Calculated properties

CoAuAg4Sn6 (P-3m1), on the lattice of CoAuCu4Sn6; DFT-r2SCAN; electronic density of states near the Fermi level (within about 0.4 eV): 0.375 states/eV per atom
Ni6Fe5Ge (Immm); DFT-r2SCAN; electronic density of states near the Fermi level (within about 0.4 eV): 0.604 states/eV per atom; spin polarisation in the vicinity of the Fermi level: -48.11 %; maximum site-projected spin moment: 2.984 μB
HfInAlMgO6 (R3); MACE-MPA-0 (machine-learned potential); Hill shear modulus: 79.13 GPa; Young's modulus E in the Hill approximation: 205.2 GPa; second-order elastic constant C11: 303.7 GPa; second-order elastic constant C12: 130.3 GPa; second-order elastic constant C13: 96.97 GPa; second-order elastic constant C33: 264.6 GPa
HfMnRhCo (F-43m); PET-OMat-S (machine-learned potential); longitudinal acoustic velocity (polycrystalline average): 4.627 km s⁻¹; transverse elastic wave velocity in the polycrystal: 2.430 km s⁻¹; Debye temperature from elastic wave velocities: 328.8 K
Nb2O5 (niobium(V) oxide) (C2/m); DD-r2SCANH (remark: doubtful: a label or description may not fit the structure that was computed); calculated minimum direct band gap: 5.255 eV; vs experiment: Nb2O5 (orthorhombic, Pbam): band gap = 3.5 eV
ZrTiO4 (P21), +2.25% shear strain between [010] and [001]; DFT-PBEsol; calculated minimum direct band gap: 2.726 eV; vs experiment: unstrained ZrTiO4 (alloy, Pbcn): band gap = 3.65 eV (diffuse reflectance at room temperature)
MgSnN2 (magnesium tin nitride) (Cm); SevenNet-l3i5+D3(BJ) (machine-learned potential); Hill shear modulus: 55.32 GPa; Young's modulus E in the Hill approximation: 143.6 GPa; Voigt-Reuss-Hill Poisson ratio ν_VRH: 0.298; longitudinal acoustic velocity (polycrystalline average): 6.152 km s⁻¹; transverse elastic wave velocity in the polycrystal: 3.301 km s⁻¹; Debye temperature from elastic wave velocities: 455.5 K
HgAg2SiOTe3 (Cm); DFT-HSE06; calculated E_g: 1.07 eV
Ti4CN3 (Cmmm), -1.6% strain applied along the [010] axis; DFT-r2SCAN; a-axis length: 6.050 angstrom; cell length b: 8.394 angstrom; c-axis length: 3.020 angstrom; crystal density: 5.316 g/cc; mean distance to the closest neighbouring atom: 2.095 angstrom; shortest center-to-vertex distance in the Ti coordination polyhedron: 2.086 angstrom
RuTi4 (R-3m); DFT-r2SCAN; reflectance at 589 nm: 55.91 %; real refractive index (589 nm): 4.139; extinction coefficient κ (λ = 589 nm): 3.338; real refractive index (193 nm): 0.927; extinction coefficient κ (λ = 193 nm): 2.409
Cu3Ru2Y (P6/mmm); PET-OMat-S (machine-learned potential); frequency of the lowest Γ-point optical mode (negative values denote imaginary frequencies): 60.81 1/cm
ordered Sc0.125Al0.75Ga0.125N (P3m1), +2.4% strain applied along the [0001] axis; PBEsol+SOC; calculated minimum direct band gap: 2.889 eV
ordered Ba0.5Sr0.5FeO3 (P4/mmm); DFT-HSE06; net magnetization: 0.80 μB/atom
Ta2O5 (tantala) (Pbam); DFT-PBEsol; mean atomic volume: 17.4 Å³/atom; vs experiment: Ta2O5 (Pmmm): volume = 12.73 Å³/atom (diffraction)
ordered Ga0.75Al0.25P0.625Sb0.375 (R3m), under biaxial strain of -1.6% in the (11-20) plane; PET-OMAD-S (machine-learned potential); mean atomic volume: 22.7 Å³/atom
Al3Cu3Co (R3m); HISS; net magnetization: 0.26 μB/atom
ordered Hg0.4Mg0.6S0.8Se0.2 (R3m); SevenNet-0 (machine-learned potential); second-order elastic constant C44: 11.06 GPa; Voigt-Reuss-Hill Poisson ratio ν_VRH: 0.365; longitudinal acoustic velocity (polycrystalline average): 3.893 km s⁻¹; transverse elastic wave velocity in the polycrystal: 1.792 km s⁻¹; Debye temperature from elastic wave velocities: 204.5 K
MnS6F2 (C2/m), -2.4% biaxial strain in the (010) plane; r2SCAN+rVV10; maximum distance from Mn to its first-shell neighbors: 2.137 angstrom; lattice strain perpendicular to the (010) planes: 2.164 %
In3Al2PSb4 (C2), -1.5% biaxial strain in the (001) plane; DFT-HSE06; calculated E_g: 1.26 eV
CS2 (P42/mnm); LDA+SOC; calculated E_g: 2.96 eV
CrMo2HfN4 (P3m1); DFT-PBEsol; net magnetization: 0.16 μB/atom
Ge2BiNbO6 (R3); r2SCAN+rVV10; calculated E_g: 2.01 eV
Pt8Zr (I4/mmm); BEEF-vdW; electronic density of states near the Fermi level (within about 0.2 eV): 0.990 states/eV per atom
A15 V3Au (Pm-3n), +1.5% biaxial strain in the (111) plane; HSE12; calculated E_g: 0.00 eV; vs experiment: unstrained V3Au (A15, Pm-3n): band gap = 0 eV (a metal, no gap)
V3Se2Te4 (P3m1), no spin; MGGAC; electronic density of states near the Fermi level (within about 0.2 eV): 1.135 states/eV per atom
CoCrTa2 (P4/mmm); DFT-HSE06; electronic density of states near the Fermi level (within about 0.2 eV): 0.533 states/eV per atom; average band velocity magnitude at E_F: 4.194 10⁵ m/s; Hill shear modulus: 90.17 GPa; Young's modulus E in the Hill approximation: 240.5 GPa; second-order elastic constant C11: 418.2 GPa; second-order elastic constant C12: 178.4 GPa
TlSe-type In0.5Ga0.5Se, pressure: 2 GPa; N12; mean atomic volume: 23.6 Å³/atom
PbSnZr6 (Pm-3); DFT-r2SCAN; mean atomic volume: 22.6 Å³/atom
KCrO2 (C2/m); vdW-DF2; calculated E_g: 1.80 eV
CuPd3Mg4 (Cmcm); DFT-HSE06 (remark: doubtful: it includes the strain energy of another functional's geometry); enthalpy of formation: -0.67 eV/atom
SiS2 (silicon disulfide) (I4/mcm); rev-vdW-DF2; median of the energy distribution of optical transitions: 6.796 eV
Ga4PdCo2Ir (C2/m), ordered variant in C2/m; SevenNet-0 (machine-learned potential); highest phonon frequency at q = 0 for the cell used in the calculation: 223.8 1/cm; Voigt-Reuss-Hill Poisson ratio ν_VRH: 0.455; longitudinal acoustic velocity (polycrystalline average): 3.943 km s⁻¹; transverse elastic wave velocity in the polycrystal: 1.132 km s⁻¹; Debye temperature from elastic wave velocities: 161.4 K